DFT results

ordered CdTe0.875S0.125 in F-43m, No. 216 / r2SCAN / average volume per atom 33.9 Å³/atom
Zr30Nb6C30F in Cm, No. 8, NSP calculation / r2SCAN / average volume per atom 13.7 Å³/atom
TaNiP in Pnma, No. 62 / r2SCAN / average volume per atom 12.7 Å³/atom
Y2NiInSn5 in Amm2, No. 38 / r2SCAN / average volume per atom 24.7 Å³/atom
Rb2ZnGeTe4 in C2/c, No. 15 / HSE06 / average volume per atom 38.5 Å³/atom
Lu17Al6VO36 in P1, No. 1 / r2SCAN / average volume per atom 12.2 Å³/atom
YHg8Zn7O16 in C2/m, No. 12 / r²SCANh / average volume per atom 13.8 Å³/atom
Hf12TiN7 in R-3 / PBEsol / average volume per atom 14.5 Å³/atom
strontium gallium tantalate in I4/m, No. 87 / r2SCAN / average volume per atom 12.3 Å³/atom; vs measured: volume 12.27 Å³/atom (298 K, diffraction)
Ag2ZnGeTe4 in I-4, No. 82 / r²SCAN+rVV10 / average volume per atom 30.0 Å³/atom
Li8Te2O9 in P-1, No. 2 / r2SCAN / average volume per atom 10.6 Å³/atom
Bi3AsTe6 in R3m, No. 160 / r2SCAN / average volume per atom 34.6 Å³/atom